DFT results

r²SCAN run on cubic TiCa6O8 (Fm-3m) finished: volume = 13.9 Å³ per atom
r²SCAN+U run on monoclinic MnNiCu2O4 (P2/m) finished: volume = 10.7 Å³ per atom
r²SCANh run on monoclinic SnZn16Mg7S24 (Pm) finished: volume = 20.9 Å³ per atom
r²SCAN0 run on Sr23ScZr4O32 (Cmmm) finished: volume = 16.9 Å³ per atom
r²SCAN+rVV10 run on monoclinic AlCdAgTe3 (Cm) finished: volume = 31.7 Å³ per atom
r²SCAN run on tetragonal Au4Pd4Hf (I4/mmm) finished: volume = 16.5 Å³ per atom
HSEsol run on triclinic Al16Bi8PoSe31 (P1) finished: volume = 27.0 Å³ per atom
r²SCAN+U run on monoclinic Mn15HgO4F24 (Cm) finished: volume = 12.2 Å³ per atom
r²SCAN run on hexagonal Sn2NiZr6 (P-62m) finished: volume = 21.5 Å³ per atom
r²SCAN run on cubic thulium antimonide (TmSb) (Fm-3m) finished: volume = 28.5 Å³ per atom [experimental value: volume 28.14 Å³/atom (diffraction)]
GGA-PBEsol run on orthorhombic Al5Ge (Cmmm) finished: volume = 16.5 Å³ per atom
r²SCAN run on orthorhombic GaSm2Te (Cmcm) finished: volume = 28.1 Å³ per atom